First-principles data

AM05 run on ZrSiC2 (R3m), Ga substituting for Si, 1 in 7 (remark: doubtful: it includes the strain energy of another functional's geometry) finished: substitution energy = 1.6 eV
DFT-PBE run on rhombohedral Al2PAs (R3m), (11-20) facet, 6.0 Å thick layer finished: electron affinity = 5.1 eV
HSE06@PBE run on wurtzite CdTe (P63mc), point defect Cd_i^{×}, 36-site supercell (remark: doubtful) finished: calculated widest gap in the density of states around E_F = 0.661 eV; vs observed: CdTe (P63mc): band gap = 1.47 eV (film, UV-Vis absorption)
PBE+D3(BJ) run on monoclinic In4Te2SeS (Pm) finished: mean layer spacing = 8.379 angstrom